Simulation summary

DFT-HSE06 run on CaZnAs (space group C2/m) finished: calculated smallest direct gap = 1.220 eV, shear modulus (Hill average) = 27.97 GPa, Young's modulus (Hill average) = 71.38 GPa, Poisson's ratio (Hill average) = 0.276, longitudinal speed of sound in a polycrystal = 4.570 km/s, transverse speed of sound in a polycrystal = 2.542 km/s
DFT-r2SCAN run on tetragonal scheelite lutetium niobate, +0.8% (001) biaxial strain finished: calculated smallest direct gap = 4.269 eV
DFT-HSE06 run on dicesium uranyl tetrachloride (space group C2/m), +2.25% (001) biaxial strain finished: calculated smallest direct gap = 4.217 eV
HSE06+D3(BJ) run on C4H8N12Se6 (space group P21/c) finished: calculated smallest direct gap = 0.247 eV
revPBE0 run on alpha-Zn3P2 (space group P42/nmc) finished: calculated smallest direct gap = 1.745 eV; vs measured: band gap = 1.5 eV
HLE16 run on InGa2Sc3N6 (space group Amm2), -1% (001) biaxial strain finished: calculated smallest direct gap = 0.870 eV
HSEsol run on Pb2HfSe4 (space group I4/mmm) finished: calculated smallest direct gap = 0.802 eV
DFT-HSE06 run on La2ScInO6 (space group P21/c), at 3 gigapascals finished: calculated smallest direct gap = 5.391 eV
DFT-r2SCAN run on ScInSe2 (space group P-3m1), at the lattice parameters of ScInTe2 finished: calculated smallest direct gap = 1.506 eV
DFT (LDA) run on Tl3SeO4F (space group I4/mcm), at the lattice parameters of K3SeO4F finished: calculated smallest direct gap = 2.175 eV
HSEsol run on CdIn4Sb4Se (space group R3m) finished: calculated smallest direct gap = 0.195 eV
HSE12 run on Ba2CaSb2 (space group P-3m1), at the lattice parameters of Ba2SrSb2 finished: calculated smallest direct gap = 0.995 eV
DFT-HSE06 run on PbTi3O7 (space group P21/m) finished: calculated smallest direct gap = 3.638 eV
HSE06+D3(BJ) run on C2Br3N (space group P21/c), at 1.5 gigapascals finished: calculated smallest direct gap = 4.155 eV
DFT-HSE06 run on GaGeTe3 (space group P-31m) finished: calculated smallest direct gap = 0.761 eV
DFT-HSE06 run on Zn3CdHgSeTe4 (space group Pm), ε_[010] = -3%, uniaxial finished: calculated smallest direct gap = 0.675 eV
SCAN0 run on B3P2As (space group Pmm2), at 4 gigapascals finished: calculated smallest direct gap = 2.778 eV
r2SCAN0 run on tantalum(V) nitride (space group Cmcm) finished: calculated smallest direct gap = 3.363 eV
WC run on Hg2Mg3S4Se (space group R3m), +4.5% [11-20]/[0001] shear strain finished: calculated smallest direct gap = 0.670 eV
DFT-r2SCAN run on Rh2I5Br (space group Cm) finished: calculated smallest direct gap = 1.311 eV
DFT-HSE06 run on Zn2OS (space group I-42d) finished: calculated smallest direct gap = 2.561 eV
DD-PBE0 run on C6Cl2N2S4 (space group P21/c), +1.2% (001) biaxial strain finished: calculated smallest direct gap = 2.149 eV
DFT-HSE06 run on CsKTeSe (space group P3m1), at the lattice parameters of CsRbTeSe finished: calculated smallest direct gap = 1.911 eV, hole mass (harmonic mean over directions) = 1.786 m_e
DFT-HSE06 run on CuAg3C4N4S4 (space group P1) finished: calculated smallest direct gap = 3.771 eV
PBE0-1/3 run on ordered Ir2Te1.25S1.75 (space group P1), +2.4% (001) biaxial strain finished: calculated smallest direct gap = 1.632 eV, median energy of the optical transitions = 4.285 eV
DD-PBE0 run on C14H12Cl6Si2 (space group P-1), at 1 gigapascals finished: calculated smallest direct gap = 6.569 eV
DFT-r2SCAN run on BeCdSnGeP4 (space group I-4) finished: calculated smallest direct gap = 1.236 eV
DFT-HSE06 run on In3Al4AsSb6 (space group R3m) finished: calculated smallest direct gap = 0.420 eV
HSE06+D3(BJ) run on ZrSn3S8 (space group P3m1) finished: calculated smallest direct gap = 2.427 eV
DFT-HSE06 run on Pb2Mg6Se4Te3S (space group Fmm2), -1% (001) biaxial strain finished: calculated smallest direct gap = 2.082 eV, energy relative to the unstrained cell = 0.662 meV/atom, mean in-plane stress, positive in tension = -0.338 GPa
DD-RSH-CAM run on fergusonite YNbO4 (space group C2/c) finished: calculated smallest direct gap = 6.583 eV; vs measured: band gap = 4.55 eV (monoclinic fergusonite, powder, UV-vis diffuse reflectance)
DFT-HSE06 run on Cd3GeS3Te (space group Amm2), -1.5% (001) biaxial strain finished: calculated smallest direct gap = 2.071 eV, hole mass (harmonic mean over directions) = 0.603 m_e, energy relative to the unstrained cell = 1.446 meV/atom, mean in-plane stress, positive in tension = -0.785 GPa